Compound	Symmetry	Method	Volume [Å³/atom]	experimental value
Si₃V₅	I4/mcm, no. 140	r2SCAN	12.8	volume 13.21 Å³/atom (diffraction)
ordered Mg₀.₈Cd₀.₂S	I4̄m2, no. 119	HSE06	23.2	-
Al₂LuNi	Cmcm, no. 63	r2SCAN	16.7	-
OsSn	P2₁3, no. 198	r2SCAN	17.4	-
AsNiTa₂	P2₁/m, no. 11	r2SCAN	15.2	-
ordered Cd₀.₁₂₅Zn₀.₈₇₅O	P3m1, no. 156	HSE06	12.4	-
Ag₆Cl₁₂Cr	R3̄, no. 148	r2SCAN+rVV10	22.4	-
Ga₄O₈Sn	C2/m, no. 12	HSE06	11.6	-